formula & space group & system & functional & remark & result & experiment \\
\hline
Mn3Ge & R-3m & - & PBEsol+SOC & - & DOS within ~0.4 eV of E_F 1.174 states/eV per atom; largest local magnetic moment (spin contribution) 2.352 μB; largest single-atom μ_orb (magnitude) 0.016 μB & Mn3Ge (P63/mmc): ordered moment = 2.2 μB (for Mn, give or take 0.1, at 10 K, by polarised neutron diffraction, on a single crystal) \\
B1 In1 Ni1 Rh2 & No. 123 & neutral In vacancy, simulation box of 30 atoms & optB88-vdW & - & DOS within ~0.4 eV of E_F 0.740 states/eV per atom & - \\
Mo1 Nb2 Ti1 & No. 225 & - & rMS-RPBEl & - & DOS within ~0.4 eV of E_F 1.384 states/eV per atom & - \\
Hf6 In2 Pt1 & No. 189 & neutral Hf-on-In antisite defect, simulation box of 27 atoms & DFT-PBEsol & - & DOS within ~0.4 eV of E_F 0.889 states/eV per atom & - \\
Mg3Au2Zn & P4/mmm & - & optB88-vdW & - & DOS within ~0.4 eV of E_F 0.273 states/eV per atom & - \\
Co1 Rh3 Sc2 Sn2 & No. 69 & - & DFT-PBEsol & - & DOS within ~0.4 eV of E_F 0.622 states/eV per atom; G_Hill 61.10 GPa; Young's modulus E in the Hill approximation 163.3 GPa; highest zone-center phonon frequency of the computed cell 270.6 cm⁻¹; ΔH_mix relative to ScCo₂Sn (P4/mmm) and ScRh₂Sn (P4/mmm) 14.74 meV atom⁻¹; Voigt-Reuss-Hill Poisson ratio ν_VRH 0.337 & - \\
NbPd5 & C2/m & Pt substituting for Pd (site 2 of 3), 20% Pt & r2SCAN+SOC & - & DOS within ~0.4 eV of E_F 0.745 states/eV per atom & - \\
La1 Pd2 Y1 & No. 123 & neutral La vacancy, simulation box of 32 atoms & r2SCAN+rVV10 & - & DOS within ~0.4 eV of E_F 0.634 states/eV per atom & - \\
Ag1 Al4 Pt3 Sr2 & No. 115 & - & DFT-r2SCAN & - & DOS within ~0.4 eV of E_F 0.505 states/eV per atom & - \\
Al2 Co3 Fe1 & No. 123 & neutral Co vacancy (14-fold site), simulation box of 24 atoms & rVV10 & - & DOS within ~0.4 eV of E_F 0.491 states/eV per atom; spin polarisation near the Fermi level -12.49 %; net spin magnetisation per cell 17.96 μB; largest local magnetic moment (spin contribution) 2.755 μB & - \\
Sc4Sb3Se & Cmmm & - & DFT-HSE06 & - & DOS within ~0.4 eV of E_F 0.262 states/eV per atom & - \\
Y2Pd5Ge2 & P4/mmm & - & DFT-r2SCAN & - & DOS within ~0.4 eV of E_F 0.351 states/eV per atom & - \\
C1 Mn2 Si1 Zr1 & No. 63 & Fe-for-Mn substitution, 1-in-12 replacement & DFT-PBEsol & - & DOS within ~0.4 eV of E_F 0.709 states/eV per atom; spin polarisation near the Fermi level -6.13 %; net spin magnetisation per cell 10.17 μB; largest local magnetic moment (spin contribution) 0.941 μB & - \\
Ag6 Sn1 Zn6 & No. 12 & Cd-for-Ag substitution (site 3 of 3), 1-in-12 replacement & HSE12 & - & DOS within ~0.4 eV of E_F 0.202 states/eV per atom & - \\
Cr1 Pd9 Ta2 & No. 123 & neutral B interstitial, simulation box of 24 atoms & vdW-DF2 & - & DOS within ~0.4 eV of E_F 0.759 states/eV per atom; spin polarisation near the Fermi level 8.57 %; net spin magnetisation per cell 8.229 μB; largest local magnetic moment (spin contribution) 3.275 μB & - \\
Cu2 Ga1 Mg3 Y3 & No. 189 & Zn-for-Mg substitution, 1-in-9 replacement & SG4 & - & DOS within ~0.4 eV of E_F 0.677 states/eV per atom & - \\
Au1 Sb2 Sn1 & No. 122 & - & DFT-PBEsol & - & DOS within ~0.4 eV of E_F 0.439 states/eV per atom & - \\
ordered CuIn₁.₅Ga₀.₅ & No. 115 & neutral O interstitial, simulation box of 24 atoms & DFT-r2SCAN & - & DOS within ~0.4 eV of E_F 0.309 states/eV per atom & - \\
Ge4 Zr5 & No. 193 & Nb-for-Zr substitution (8-fold site), 1-in-20 replacement & HISS & - & DOS within ~0.4 eV of E_F 0.333 states/eV per atom & - \\
Co7 Cr1 & No. 225 & Mn-for-Cr substitution, 1-in-4 replacement & DFT-PBEsol & doubtful & DOS within ~0.4 eV of E_F 1.372 states/eV per atom; spin polarisation near the Fermi level -28.98 %; net spin magnetisation per cell 34.3 μB; largest local magnetic moment (spin contribution) 2.622 μB & - \\
Ga2 Nb5 Sb1 & No. 140 & neutral C interstitial, simulation box of 32 atoms & DFT-r2SCAN & - & DOS within ~0.4 eV of E_F 0.357 states/eV per atom & - \\
cubic antiperovskite Ba₃SnN & - & neutral Sn self-interstitial, simulation box of 40 atoms & HLE17 & - & DOS within ~0.4 eV of E_F 0.867 states/eV per atom & - \\
Ge3 Y5 & No. 193 & Al-for-Ge substitution, 1-in-12 replacement & HSEsol & - & DOS within ~0.4 eV of E_F 0.414 states/eV per atom & - \\
Eu1 Sb2 Zn2 & No. 164 & In-for-Zn substitution, 1 in every 12, with -2% equibiaxial strain parallel to (0001) in the ordered crystal's frame & HISS & - & DOS within ~0.4 eV of E_F 0.120 states/eV per atom; spin polarisation near the Fermi level 27.71 %; net spin magnetisation per cell 42.47 μB; largest local magnetic moment (spin contribution) 6.946 μB & - \\